Within PET-OMat-S (machine-learned potential), GeHf5N8 [I-4, tetragonal] (remark: without LO-TO splitting) is found to have a maximum zone-center phonon frequency (no LO-TO splitting) of 792 cm⁻¹. SiGe [Pmma, orthorhombic] ((010)-plane biaxial strain: +1%) was studied in LDA (remark: without LO-TO splitting), where its maximum zone-center phonon frequency (no LO-TO splitting) equals 478 cm⁻¹. As measured, Si0.5Ge0.5 (diamond-type random alloy, Fd-3m) has a highest zone-centre phonon of 490 cm⁻¹ (film, 300 K, Raman scattering). Within GGA-PBE, Fe2CoPd [P4/mmm, tetragonal] (remark: without LO-TO splitting) is found to have a maximum zone-center phonon frequency (no LO-TO splitting) of 252 cm⁻¹. rhombohedral BaTiO3 was studied in GGA-PBEsol (remark: without LO-TO splitting), where its maximum zone-center phonon frequency (no LO-TO splitting) equals 518 cm⁻¹. In experiments on it, the highest zone-centre phonon is 522 cm⁻¹ (single crystal, Raman scattering). TiCoAl2 [P3m1, trigonal] was studied in EAM (force field) (remark: doubtful: it relaxed to a cell whose proportions differ from the given one's by over 8%; without LO-TO splitting), where its maximum zone-center phonon frequency (no LO-TO splitting) equals 300 cm⁻¹. LaHfTaO6 [P312] was studied in PET-OMat-S (machine-learned potential) (remark: without LO-TO splitting), where its maximum zone-center phonon frequency (no LO-TO splitting) equals 714 cm⁻¹. Within PET-MAD-S 1.6+D3(BJ) (machine-learned potential), Ru4GeSi3 [R3, rhombohedral] ((11-20)-plane biaxial strain: +2.4%) (remark: without LO-TO splitting) is found to have a maximum zone-center phonon frequency (no LO-TO splitting) of 408 cm⁻¹. NiTi [P21/m, monoclinic] was studied in r²SCAN (remark: without LO-TO splitting), where its maximum zone-center phonon frequency (no LO-TO splitting) equals 256 cm⁻¹.